Na₂MgGeBr₆ (R3, No. 146) / DFT-r2SCAN / r2SCAN E_g w/o SOC: 3.48 eV
FrSbO₃ (R-3, No. 148) / r2SCAN+rVV10 shifted to the HSE06 gap / long-wavelength refractive index: 1.75 / electronic dielectric constant: 3.05 / refractive index at a wavelength of 589 nm: 1.78 / birefringence Δn at long wavelengths: 0.006 / birefringence at 589 nm: 0.007 / Abbe number: 38
SrMn₂O₄ (Pbcm, No. 57) / r2SCAN+U / electron m* (∥ c): 2.0 mₑ / conduction-band effective mass along a: 3.7 mₑ / effective mass of electrons along the crystallographic b axis: 3.8 mₑ
Mg2TeSe (P3m1) / DFT-HSE06 / theoretical E_g (direct): 2.67 eV / theoretical E_g (with SOC): 2.38 eV / theoretical min. direct gap (incl. SOC): 2.38 eV
ZrCo₂P₂ (I4/mmm, No. 139) / DFT-r2SCAN / volume: 12.7 Å3/atom
PdAg4Au4 (I4/mmm) / DFT-r2SCAN (remark: metallic, and in good metals electrons carry most of the heat) / B/G ratio: 4.40 / compressional wave velocity: 3.46 km s⁻¹ / transverse sound velocity: 1.45 km s⁻¹ / average sound speed v_avg: 1.64 km s⁻¹ / Debye temperature (Θ_D): 189 K / minimum lattice thermal conductivity κ_min: 0.53 W m-1 K-1
Yb2InGe2 (P4/mbm) / DFT-r2SCAN / volume: 22.6 Å3/atom [measured: volume 22.30 Å³/atom (120 K, diffraction)]
C₈H₁₁FeO₅ (P2₁/m, No. 11) / r2SCAN+rVV10 / average Fe Bader charge: 1.96 e / average H Bader charge: 0.07 e / average C Bader charge: 0.44 e / average O Bader charge: -1.25 e
NpNBr (R-3m, No. 166) / r2SCAN+rVV10 / basal-plane hole effective mass: 1.3 mₑ
Ta₄Au₂CN (P-3m1, No. 164) / DFT-r2SCAN / real part ε_1 of the complex permittivity for 633 nm light: 1.3 / dielectric loss factor ε″ at 633 nm wavelength: 23
YMoN₃ (Pmc2₁, No. 26) / DFT-r2SCAN / convex hull distance ΔE_hull: 34 meV per atom / E_coh: 5.90 eV/atom / ρ: 5.79 g/cm³
Li₆PuO₆ (R-3m, No. 166) / r2SCAN+U / net magnetization: 0.00 μB/atom
La3Pt2Sn7 (Cmmm) / DFT-r2SCAN / N(E_F) with SOC: 0.33 per eV per atom
RbTl(SO₄)₂ (R32, No. 155) / DFT-r2SCAN / energy separation between the two highest valence bands: 0.00 eV
Tl₈HgO₄ (C2/m, No. 12) / r2SCAN+rVV10 / average Bader volume per Tl atom: 30.2 Å³ / average Bader volume per Hg atom: 38.0 Å³ / average Bader volume per O atom: 13.0 Å³
CaNbF₇ (P2₁/m, No. 11) / r2SCAN shifted to the HSE06 gap / refractive index at 589 nm for light polarized along b: 1.62 / refractive index at 589 nm normal to the bc plane: 1.62 / n_c(589 nm): 1.64
KThPt₂Sb₂ (P-3m1, No. 164) / r2SCAN+rVV10 / real part ε_1 of the complex permittivity for 633 nm light: -2.3 / dielectric loss factor ε″ at 633 nm wavelength: 14
MgIr₂Si (Fm-3m, No. 225) / DFT-r2SCAN / CIELAB lightness: 72 / a*: 2 / b* value: 3 / chroma C*: 4
La₄CBi₂ (I4/mmm, No. 139) / r2SCAN+rVV10 / average interband contribution to Im(ε) in the 800–2500 nm range: 13
LaCeAl₂O₆ (R32, No. 155) / r2SCAN+U / volume: 10.8 Å3/atom
NiRuIr₄ (Pmmm, No. 47) / DFT-r2SCAN / ρλ along the worst axis: 7.75 ×10⁻¹⁶ Ω m²
Ba₂ZnNpS₅ (Cmc2₁, No. 36) / r2SCAN+rVV10 / conduction-band density-of-states effective mass: 13 mₑ / N_c at room temperature: 1.2e+21 cm^-3 / spacing of the two lowest conduction bands in the spin channel of the CBM: 0.00 eV / hole effective mass: 3.4 mₑ / density-of-states mass m_d* for holes: 2.7 mₑ / effective density of states at the valence band edge at room temperature: 1.1e+20 cm^-3
Ag3MnO4 (C2/c) / r2SCAN+U / m_h* (10° from c): 0.98 mₑ / hole effective mass along b: 1.2 mₑ / hole effective mass m_h* at 10° from the (100) normal: 5.6 mₑ
ordered NiTe₀.₅Se₀.₅ (Cm, No. 8) / DFT-r2SCAN / energy width ΔE of the hyperbolic window: 0.00 eV / average interband contribution to Im(ε) in the 800–2500 nm range: 42
C₁₅H₁₃NO₃ (P-1, No. 2) / r2SCAN+rVV10 shifted to the HSE06 gap / refractive index at 589 nm nearly normal to the bc plane: 1.55 / n (λ = 589 nm, E at 6° to b): 2.05 / n_c(589 nm): 2.26
C₄H₁₄F₅N₂Sc (Ibam, No. 72) / r2SCAN+rVV10 / electron m* (∥ c): 1.6 mₑ
Ta₆PtAl (Pm-3, No. 200) / DFT-r2SCAN / theoretical energy gap: 0.00 eV
Y₄MgZn₂Al (R-3m, No. 166) / DFT-r2SCAN / average interband contribution to Im(ε) in the 800–2500 nm range: 14
Fe₂VO₄ (C2/m, No. 12) / DFT-HSE06 / theoretical energy gap: 1.46 eV
Sr5Ir2Ga5 (C2/m) / DFT-r2SCAN / volume: 27.6 Å3/atom
BaAgMgCl₆ (C2, No. 5) / r2SCAN+rVV10 / formation energy per atom: -1.88 eV/atom
Sn₂BiSb (R-3m, No. 166) / r2SCAN+rVV10 / theoretical E_g (with SOC): 0.00 eV